Simulation summary

| formula | symmetry | case | method | remark | result | measured |
|---|---|---|---|---|---|---|
| Co2 Mo1 P4 V1 | P-6m2 | - | MACE-MPA-0 (machine-learned potential) | - | bulk modulus 206 GPa | - |
| Fe2 Sn1 | Cmmm | - | DFT-r2SCAN | - | density of states within about 0.4 eV of the Fermi level 0.782 states/eV per atom; largest spin moment on one atom 2.400 μB | - |
| Ge1 Mg1 O3 | P4mm | P = 1 GPa | PBE0@PBE | - | calculated smallest direct gap 4.861 eV | Ge1 Mg1 O3 (Pbca) at ambient pressure: optical gap 5.68 eV (polycrystal, 295 K, diffuse reflectance) |
| Si1 Ti1 | Cmmm | - | DFT-r2SCAN | - | lowest optical phonon at the zone centre (negative if imaginary) 140.9 cm⁻¹ | - |
| LaY4N5 | R-3m | -1% biaxial strain in the (0001) plane | DFT-PBE | - | volume 15.3 Å³/atom | - |
| Cu3 In2 O6 Sc1 | C2/m | +0.5% strain applied along the [010] axis | SevenNet-l3i5 (machine-learned potential) | - | energy relative to the unstrained cell 0.125 meV/atom; uniaxial stress, positive in tension 0.574 GPa | - |
| B2 CoFe | - | biaxially strained by -2.4% in the (001) plane | DFT-PBEsol | doubtful | energy relative to the unstrained cell 10.32 meV/atom | - |
| Ge1 Si1 W1 | I4mm | biaxially strained by +1.5% in the (001) plane | DFT-PBE | - | volume 14.9 Å³/atom | - |
| Ga1 Zn2 Zr1 | P4/mmm | - | DFT-PBE | - | formation energy -0.43 eV/atom | - |
| wurtzite BeTe | - | - | GW (G₀W₀@PBE) | - | calculated band gap 3.07 eV | BeTe (F-43m): band gap 2.8 eV (indirect) |
| tausonite (SrTiO3) | - | -0.5% strain applied along the [001] axis | LAK | - | calculated smallest direct gap 2.815 eV | unstrained SrTiO3 (perovskite, Pm-3m): smallest direct gap 3.75 eV (ellipsometry) |
| Au2 In3 Pd1 | P3m1 | - | DFT-r2SCAN | doubtful: it includes the strain energy of another functional's geometry | formation energy -0.13 eV/atom | - |